Calculated properties

1. BaPd<sub>3</sub>As<sub>2</sub> (space group No. 191): r2SCAN meta-GGA mean atomic volume 20.3 A^3/atom
2. Hg<sub>2</sub>Pt<sub>3</sub>O<sub>8</sub> (space group No. 194): r2SCAN meta-GGA formation energy per atom -0.49 eV/atom
3. La3Be2Ga3WO14 (space group P321): DFT (PBEsol) ρ<sub>calc</sub> 6.21 g/cm3
4. CaMg2Sb2 (space group P-3m1): an optimally tuned hybrid (PBE-based) tuned short-range Fock exchange fraction α 31.0 %, mean-square spread of the Wannier orbital chosen for optimal tuning 4.03 Å²
5. FeSi-type PtGa, compare: structure: RPBE V<sub>RPBE</sub> 15.68 A^3/atom, RPBE formation energy -0.614 eV/atom [lab value: formation enthalpy -114.6 kJ/mol (298 K, direct synthesis calorimetry)]
6. CuGaBr<sub>4</sub> (space group No. 112): HSE06 hybrid DFT calculated minimum vertical gap between the valence and conduction bands 3.31 eV
7. TiPdP (space group No. 62): r2SCAN meta-GGA (remark: the magnetic order is undecided) largest atomic magnetic moment 0.58 Bohr magnetons, net magnetization 0.22 T, abs((N_↑ − N_↓)/(N_↑ + N_↓)) at E<sub>F</sub> 9 %, energetic preference for ferromagnetism over the lowest-lying alternative ordering 1 meV per magnetic atom
8. Zr2SbN (space group P63/mmc): r2SCAN+rVV10, for the best-conducting or the mean polarisation lowest plasmon energy for the electric field along the most conductive direction or averaged over directions 17.32 eV
9. Ag2Ta3TeS6 (space group Amm2): r2SCAN meta-GGA ρ<sub>calc</sub> 7.61 g/cm3, decomposition energy ΔE<sub>d</sub> (compound minus competing phases) -3 meV/atom, cohesive energy 5.07 eV/atom, DOS at the Fermi level 0.29 per eV per atom
10. Rb<sub>2</sub>Th<sub>2</sub>O<sub>5</sub> (space group No. 12): DFT (PBE) calculated band gap 3.12 eV
11. La<sub>3</sub>CuBr<sub>3</sub> (space group No. 221): r2SCAN+rVV10 formation energy per atom -1.35 eV/atom
12. K<sub>3</sub>Cu<sub>3</sub>P<sub>2</sub> (space group No. 166): HSE06 hybrid DFT calculated minimum vertical gap between the valence and conduction bands 2.07 eV, ρ<sub>calc</sub> 3.22 g/cm3
13. Li<sub>2</sub>SrBi<sub>2</sub> (space group No. 129): r2SCAN+rVV10 lowest principal plasma energy 0.79 eV, flat-surface solar absorptance 46 %
14. AsCl<sub>5</sub> (space group No. 59): HSE06 hybrid DFT calculated band gap 2.39 eV
15. Y<sub>3</sub>ZrTe<sub>4</sub> (space group No. 221): r2SCAN meta-GGA mean atomic volume 28.7 A^3/atom
16. SnNbS<sub>2</sub> (space group No. 194): r2SCAN meta-GGA rms electron velocity at the Fermi level 7.78 10⁵ m/s
17. RbTlZrCl<sub>6</sub> (space group No. 216), window: 120 400: r2SCAN meta-GGA maximum phonon frequency ω<sub>max</sub> at the Gamma point (no NAC) 331 cm-1
18. TlBa<sub>2</sub>Nb<sub>3</sub>O<sub>10</sub> (space group No. 123): r2SCAN meta-GGA net magnetic moment μ 0.00 μ_B/atom
19. Y<sub>3</sub>GaC (space group No. 221): r2SCAN meta-GGA spectral bandwidth of optical hyperbolicity 0.00 eV, chroma √(a*² + b*²) 8, lightness L* 73, a* (redness/greenness) 3, b* (yellowness/blueness) -7, flat-surface solar absorptance 54 %
20. NbOCl<sub>3</sub> (space group No. 113): r2SCAN+D4 ρ<sub>calc</sub> 3.04 g/cm3, decomposition energy ΔE<sub>d</sub> (compound minus competing phases) -21 meV/atom [lab value: NbOCl3 (P42/mnm): density 3.05 g/cm³]
21. Sr<sub>2</sub>SnSeS<sub>3</sub> (space group No. 40): a fit to the RPA's screening (on r2SCAN's bands) screening wavenumber 1.22 Å⁻¹
22. PdTe<sub>5</sub> (space group No. 10): r2SCAN meta-GGA flat-surface solar absorptance 29 %, localized surface plasmon resonance quality factor −ε<sub>1</sub>/ε<sub>2</sub> at 532 nm 0.57, reflectance R at λ = 532 nm 68 %, luminous transmittance in daylight (10 nm film) 22 %
23. HgGaF<sub>4</sub> (space group No. 2): r2SCAN meta-GGA formation energy per atom -2.35 eV/atom
24. NaZn13-type BaCu<sub>13</sub>: r2SCAN meta-GGA formation energy per atom -0.01 eV/atom
25. BiNiO<sub>3</sub> (space group No. 161): r2SCAN meta-GGA mean atomic volume 11.4 A^3/atom
26. PtCdIn (space group No. 129): DFT (PBE) net magnetic moment μ 0.00 μ_B/atom
27. wurtzite ZnS (space group No. 186): r2SCAN meta-GGA formation energy per atom -0.98 eV/atom [lab value: ZnS (F-43m): formation enthalpy -206.1 kJ/mol, or -1.068 eV/atom]
28. VNiB2 (space group Pnma): a learned potential, on a structure that the potential relaxed and DFT didn't mean atomic volume of the structure optimised with a machine-learned potential and not with DFT 8.61 A^3/atom, MLIP formation energy (MLIP-relaxed structure, no DFT relaxation) -0.495 eV/atom, machine-learned force field energy above the hull of competing phases (MLFF-optimised geometry, not optimised by DFT) 101 meV/atom
29. TlAgCdSe<sub>2</sub> (space group No. 156): r2SCAN+rVV10 mean atomic volume 26.6 A^3/atom
30. ThAu<sub>2</sub>Al<sub>2</sub> (space group No. 139), element: Au: PBEsol, harmonic lowest non-acoustic phonon frequency at Γ using the PBEsol functional (negative values denote imaginary modes) 60 cm-1, highest Γ-point phonon frequency without LO-TO splitting (PBEsol) 306 cm-1, PBEsol frequency of the softest cell-doubling mode (negative values denote imaginary modes) 45 cm-1, GGA-PBEsol frequency of the leading phonon instability (negative, 0 if absent) 0 cm-1, ω<sub>max</sub> (PBEsol phonons) 321 cm-1, PBEsol mean phonon frequency ⟨ω⟩ 159 cm-1
31. rhombohedral RbK2TbCl6 (space group R3, No. 146): r2SCAN meta-GGA hydrostatic piezoelectric coefficient d<sub>h</sub> 13.4 pC/N, maximum shear-mode piezoelectric charge coefficient 27.4 pC/N
32. BeHfF6 (space group R-3): r2SCAN meta-GGA (remark: without LO-TO splitting) highest optical phonon frequency at Γ 680 cm-1